r2SCAN+rVV10 predicts that orthorhombic Sr2SnSbSe5 (Cmc2_1) has an electronic density of states N(EF) with SO coupling of 0.18 per eV per atom. r²SCAN gives CaCoGa3 (I4mm) a principal EFG component Vzz at the Ca site of 1.69 ×10²¹ V/m², a Ca quadrupolar asymmetry parameter ηQ of 0.07, an absolute value of eQV_zz/h at the calcium nucleus of 1.66 MHz, a highest nuclear quadrupole resonance frequency of calcium of 0.356 MHz, a principal EFG component Vzz at the Co site of 2.56 ×10²¹ V/m² and a Co quadrupolar asymmetry parameter ηQ of 0.15. r²SCAN predicts that orthorhombic TaV3C (Pnma) has an unscreened plasma frequency of 3.61 eV, a vF,rms of 3.25 ×10⁵ m/s, an interconnect figure of merit ρλ of 13.3 ×10⁻¹⁶ Ω m², a minimum plasma frequency of 2.78 eV, a plasma frequency along the direction where it is highest of 4.64 eV and a ρλ product along the best axis of 8.18 ×10⁻¹⁶ Ω m². r2SCAN+U predicts that rhombohedral LiSr3FeO6 (R-3c) has a volume of 13 Å^3/atom. r²SCAN gives tetragonal MgRh2Al (P4/mmm) (remark: metallic, and in good metals electrons carry most of the heat) a κe (Wiedemann–Franz, 300 K) of 240 W/m-K, a B/G ratio of 1.73, a longitudinal sound velocity of 6.28 km/s, a transverse sound velocity of 3.59 km/s, an average acoustic velocity of 3.99 km/s, a T_Debye of 495 K and a minimum phonon thermal conductivity of 1.3 W/m-K. r²SCAN predicts that Cs3BiF7 (Cm) has a number of 5p electrons per cesium atom in filled states of 5.9, a cesium 5p band centre (filled states only, valence band top at zero) of -6.57 eV, a number of 6s electrons per bismuth atom in filled states of 1.5, a bismuth 6s band centre (filled states only, valence band top at zero) of -8.11 eV, a number of 6p electrons per bismuth atom in filled states of 0.9 and a bismuth 6p band centre (filled states only, valence band top at zero) of -4.58 eV. r²SCAN gives SrAg2RuF8 (P2/m) an avg. Bader charge (Ag) of 0.83 e, an avg. Bader charge (Sr) of 1.74 e, an avg. Bader charge (Ru) of 2.16 e and an avg. Bader charge (F) of -0.70 e. r2SCAN+rVV10 gives RbNaTlSe2 (C2/m) an E_f of -0.9 eV/atom. r²SCAN predicts that orthorhombic Sr4AuGa3 (Pmm2) has a reflectance (λ = 450 nm) of 45 %, a reflectance (λ = 550 nm) of 43 %, a reflectance (λ = 633 nm) of 50 % and a reflectance (λ = 650 nm) of 51 %. r²SCAN gives La3CoGe (P21/m) a mean interband ε″ (800–2500 nm) of 29. r²SCAN gives Ba3CeRe2N8 (P-3m1) a distance to the convex hull of 0.0 meV atom⁻¹, a cohesive energy of 5.58 eV/atom, a density of 6.82 g cm⁻³ and a formation energy E_f calculated with spin–orbit coupling (SOC) of -1.041 eV/atom. r2SCAN+SOC predicts that triclinic C13H10Cl5NO (P-1) has a r2SCAN gap with SOC of 3.47 eV. r²SCAN gives tetragonal La2FeAgC (P4/mmm) a number of 4d electrons per silver atom in filled states of 9.7, a centre of gravity of the occupied Ag 4d states with respect to the Fermi energy of -5.16 eV, a number of 2p electrons per carbon atom in filled states of 3.4 and a centre of gravity of the occupied C 2p states with respect to the Fermi energy of -2.62 eV. r2SCAN+U gives trigonal TlScPuBr6 (P-31c) a volume of 37 Å^3/atom. r²SCAN gives La2RuGa2 (C2/m) a ratio of absorption cross-section to particle volume for a small sphere suspended in water at wavelengths of 400 to 700 nm of 15 μm²/μm³ and a ratio of absorption cross-section to particle volume for a small sphere suspended in water at wavelengths of 700 to 1350 nm of 4.5 μm²/μm³. r²SCAN predicts that hexagonal UPt3 (P6_3/mmc) has a C11 of 280 GPa, a C12 of 162 GPa, a C13 of 179 GPa, a C33 of 245 GPa and a C44 of 32.7 GPa. As measured, it has a C11 of 309.3 GPa (hexagonal, single crystal, 300 K, pulse echo), a C12 of 142.1 GPa (hexagonal, single crystal, 300 K, pulse echo), a C13 of 170 GPa (resonant ultrasound spectroscopy), a C33 of 289.1 GPa (hexagonal, single crystal, 300 K, pulse echo) and a C44 of 37.94 GPa (resonant ultrasound spectroscopy). r2SCAN shifted to the HSE06 gap gives triclinic Bi2O3 (P1) a n(0) of 2.40, a high-frequency dielectric constant ε∞ of 5.75, a refractive index at 589 nm of 2.55, a long-wavelength birefringence of 0.070, a birefringence (λ = 589 nm) of 0.108 and an E_onset (direct absorption, α = 1/μm) of 2.68 eV. Experimentally, Bi2O3 (P21/c) has a refractive index of 2.48 (at 580 nm). r²SCAN predicts that Cu2ZnAsS4 (I-42m) has a bulk modulus of 76 GPa. r2SCAN+rVV10 gives trigonal Cs3PbGe2Br9 (P-3m1) an average electron effective mass of 0.25 m_e. r²SCAN gives Nb6SnSb (Amm2) a mean atoms-in-molecules (AIM) basin volume for Nb of 17.1 Å3, a mean atoms-in-molecules (AIM) basin volume for Sn of 22.8 Å3 and a mean atoms-in-molecules (AIM) basin volume for Sb of 24.1 Å3. r²SCAN gives trigonal Hf2Ni3AuAl2 (P3m1) an unscreened plasma frequency of 3.49 eV, a vF,rms of 5.62 ×10⁵ m/s, an interconnect figure of merit ρλ of 23.4 ×10⁻¹⁶ Ω m², a minimum plasma frequency of 1.47 eV, a plasma frequency along the direction where it is highest of 4.14 eV and a ρλ product along the best axis of 16.6 ×10⁻¹⁶ Ω m². r²SCAN gives rhombohedral Hf2Pd3Au3 (R32) a volume of 17 Å^3/atom. r2SCAN shifted to the HSE06 gap predicts that monoclinic Na5ClF4 (C2/m) has a n(0) of 1.41, a high-frequency dielectric constant ε∞ of 1.98, a refractive index at 589 nm of 1.42, a long-wavelength birefringence of 0.007, a birefringence (λ = 589 nm) of 0.008 and an Abbe no. of 68. r2SCAN+rVV10 predicts that monoclinic C4H20N4O6P2Zn (P2_1/c) has a C11 of 40.5 GPa, a C12 of 27.1 GPa, a C13 of 31.8 GPa, a C22 of 34.1 GPa, a C23 of 16.3 GPa and a C33 of 63.3 GPa. r2SCAN+rVV10 predicts that monoclinic C6H11N3O3 (P2_1) has an n-type DOS effective mass of 2.9 m_e, a 300 K effective density of conduction-band states NC of 1.2e+20 cm⁻³, an E_CB2 − E_CB1 of 0.09 eV, an effective mass (holes) of 3.8 m_e, a hole DOS mass mdh of 4.6 m_e and a 300 K effective density of valence-band states NV of 2.5e+20 cm⁻³. r²SCAN gives orthorhombic La2RhSi3 (Fmmm) an imaginary part of the interband dielectric function at 3 eV of 15 and an imaginary part of the interband dielectric function at 5 eV of 11. r2SCAN+rVV10 predicts that monoclinic Na3Tl2InI6 (C2/m) has a nearest-neighbour Na–I distance of 3.22 Å, a nearest-neighbour In–I distance of 3.46 Å and a nearest-neighbour Tl–I distance of 3.47 Å. r²SCAN gives monoclinic Ta2FeRuAs2 (Pm) a calculated minimum vertical gap between the valence and conduction bands of 0.86 eV and a calculated fundamental gap including spin–orbit effects of 0.85 eV. r2SCAN+U shifted to the HSE06 gap predicts that monoclinic SnV3O9 (Cc) has a n(0) of 2.10, a high-frequency dielectric constant ε∞ of 4.43, a refractive index at 589 nm of 2.76, a long-wavelength birefringence of 0.125, a birefringence (λ = 589 nm) of 0.726 and an E_onset (direct absorption, α = 1/μm) of 1.89 eV. r²SCAN predicts that tetragonal RuAg2Zn5 (I4/mmm) has a C11 of 160 GPa, a C12 of 103 GPa, a C13 of 113 GPa, a C33 of 149 GPa, a C44 of 73.6 GPa and a C66 of 69.1 GPa. HSE gives monoclinic Fr2NaTiF6 (C2/m) a calculated minimum vertical gap between the valence and conduction bands of 3.22 eV and a calculated fundamental gap including spin–orbit effects of 3.22 eV. HSE predicts that hexagonal CsRbAuH3 (P6_3/mmc) has a calculated electronic band gap of 3.0 eV.